First-principles data

PBEsol gives CSiSn2 (space group P-4m2) a wavenumber of the lowest-lying optical phonon at the Brillouin zone centre (negative if imaginary) of 82.51 cm⁻¹.
AM05+SOC gives Ti (space group Im-3m) a calculated E_g of 0.00 eV. Measurements on Ti (Im-3m) find a band gap of 0 eV (β (bcc), metallic, no gap).
PBE gives AgScO2 (space group R-3m) (on the lattice of AgInO2) a nearest-neighbor distance averaged over all atoms of 2.159 angstrom and a mean distance d_avg of the 6 nearest atoms from the Sc site of 2.187 angstrom.
PBEsol predicts that ordered CdS0.5Se0.5 (space group R-3m) has a ρ of 6.626 g/cc, a nearest-neighbor distance averaged over all atoms of 2.743 angstrom, a lattice parameter a of 3.900 angstrom, a cell parameter along the c axis of 19.16 angstrom and a mean distance d_avg of the 6 nearest atoms from the Cd site of 2.761 angstrom.
PBEsol gives Pb3Si3C2 (space group P3m1) an atomic volume of 18.8 A^3/atom.
PBEsol predicts that CuAl2O2S2 (space group Imma) (+1% uniaxial strain along [010]) has a lattice parameter a of 5.946 angstrom, a unit-cell edge length b of 7.241 angstrom, a cell parameter along the c axis of 8.436 angstrom, a ρ of 3.906 g/cc, a nearest-neighbor distance averaged over all atoms of 2.024 angstrom and a min. Al–1NN distance of 1.889 angstrom.
PBEsol gives ordered W0.6Mo0.4Si2 (space group C2/m) (+3% axial strain in the [010] direction) a lattice parameter a of 12.31 angstrom, a unit-cell edge length b of 3.296 angstrom, a cell parameter along the c axis of 10.05 angstrom, a ρ of 8.344 g/cc, a nearest-neighbor distance averaged over all atoms of 2.584 angstrom and a min. W–1NN distance of 2.609 angstrom.
PET-OMAD-S (machine-learned potential) gives ordered Cd0.75Zn0.25S (space group P3m1) an atomic volume of 23.3 A^3/atom.
PBE+D3(BJ) predicts that Janus SnSSe (space group P3m1) (+2.4% biaxial strain in the (0001) plane, other dimensions held) has a calculated direct band gap of 0.803 eV.
PBEsol predicts that AlB5Sb6 (space group P3m1) has a ρ of 5.802 g/cc, a nearest-neighbor distance averaged over all atoms of 2.291 angstrom, a lattice parameter a of 3.759 angstrom, a cell parameter along the c axis of 18.98 angstrom and a mean distance d_avg of the 4 nearest atoms from the B site of 2.285 angstrom.
WC gives B20 FeSi (+1.6% (001) biaxial strain, out-of-plane dimension fixed) (remark: doubtful: the gap is so narrow that the bands may be crossed or inverted) a calculated E_g of 0.14 eV. When unstrained FeSi (cubic, P213) is measured, the band gap is 0.06 eV (approximate, below 100 K; gap closes at higher temperature).
PW91 gives CoFe3Ni5Pt3 (space group Pmm2) (+3% (001) biaxial strain, out-of-plane dimension fixed) a density of electronic states g(E) within roughly 0.4 eV on either side of the Fermi level of 0.882 states/eV per atom, a spin polarization near the Fermi level of -54.27 % and a largest single-site spin moment (m_max) of 3.046 Bohr magnetons.
PBE+D3 gives Cs2I6PbSn (space group P4/m) an electron effective mass of 0.16 m₀.
SCAN predicts that HfMo3N4 (space group P2/m) has an atomic volume of 10.3 A^3/atom.
SevenNet-0 (machine-learned potential) predicts that Ba2O6PbRu (space group P4/mmm) (+1.2% axial strain in the [100] direction) has an atomic volume of 15.4 A^3/atom.
PBE gives LuMn6Pb6 (space group P6/mmm) a lattice parameter a of 5.705 angstrom and a cell parameter along the c axis of 9.549 angstrom.
r2SCAN gives ordered Ge0.25Si0.75O2 (space group P2/m) a calculated E_g of 4.30 eV.
PBEsol predicts that Ni4TbY (space group F-43m) ((001)-plane biaxial strain: -2%) has an atomic volume of 14.3 A^3/atom.
PET-MAD-S 1.6 (machine-learned potential) gives PtRh (space group R-3m) ((0001)-plane biaxial strain: -0.8%) an atomic volume of 14.4 A^3/atom.
PBEsol gives ordered Ta0.5Nb0.5P (space group Imm2) a ρ of 9.002 g/cc and a nearest-neighbor distance averaged over all atoms of 2.514 angstrom.
PBEsol predicts that CdS (space group P63mc) has a m_h* (harmonic average over directions) of 0.274 m₀. As measured, CdS (wurtzite, zincblende) has a hole mass of 0.8 m_e (300 K).
PBE gives B1 CTa (+3% axial strain in the [001] direction) a density of electronic states g(E) within roughly 0.2 eV on either side of the Fermi level of 0.324 states/eV per atom, an avg. Fermi velocity v_F of 9.401 10⁵ m/s and a uniaxial stress (tension positive) of 18.80 GPa.
PBEsol predicts that CCdSSi (space group P3m1) (remark: doubtful) has a static k value of 13.5.
PBE+U predicts that AlCuO12Sb4 (space group P2/m) has a largest single-site spin moment (m_max) of 0.174 Bohr magnetons.
r2SCAN predicts that Ge4PbSe3Te2 (space group R3m) has an atomic volume of 26.5 A^3/atom.
PBE gives BiMn2O6Sb (space group R3) a largest single-site spin moment (m_max) of 3.741 Bohr magnetons.
MACE-MPA-0 (machine-learned potential) predicts that rock-salt SbSc (space group Fm-3m) has an atomic volume of 25.6 A^3/atom. Experiment gives it a volume of 25.05 Å³/atom (diffraction).
PBEsol predicts that AlO3Y (space group Imma) (remark: doubtful: it includes the strain energy of another functional's geometry) has an energy per atom referenced to the Pm-3m structure of -105.5 meV/atom.
r2SCAN predicts that Ga2In3N6Sc (space group C2) has a ρ of 7.401 g/cc, a nearest-neighbor distance averaged over all atoms of 2.185 angstrom, a lattice parameter a of 5.538 angstrom, a unit-cell edge length b of 9.554 angstrom, a cell parameter along the c axis of 5.540 angstrom and an interaxial angle β in the conventional cell of 110.3 deg.
r2SCAN gives Ir5NbTa2Ti2 (space group P4/mmm) a density of electronic states g(E) within roughly 0.2 eV on either side of the Fermi level of 0.714 states/eV per atom.
PBE+D3(BJ) gives MoReS8W2 (space group P-6m2) a lattice parameter a of 3.150 angstrom, a cell parameter along the c axis of 24.09 angstrom, a ρ of 7.269 g/cc and a nearest-neighbor distance averaged over all atoms of 2.403 angstrom.
PBEsol gives Ag6Cu8NiPt (space group Pm) ((010)-plane biaxial strain: +2.4%) an atomic volume of 14.0 A^3/atom.